DFT results

| compound | symmetry | case | experiment | functional | result |
|---|---|---|---|---|---|
| Zr$_{2}$HfLuN | P4/mmm, tetragonal | - | - | HSE | calculated bandgap energy 0.0 eV |
| ordered Mg$_{0.5}$Cd$_{0.5}$S$_{0.5}$Se$_{0.5}$ | Pmm2, orthorhombic | under 1 GPa | - | AM05 | mean atomic volume 25 Å³/atom |
| ScAu5 | P-62m | - | - | rev-vdW-DF2 | calculated bandgap energy 0.0 eV |
| gallium nitride | R3m, rhombohedral | - | GaN (P63mc): band gap 3.34 eV | HSE | calculated bandgap energy 3.1 eV |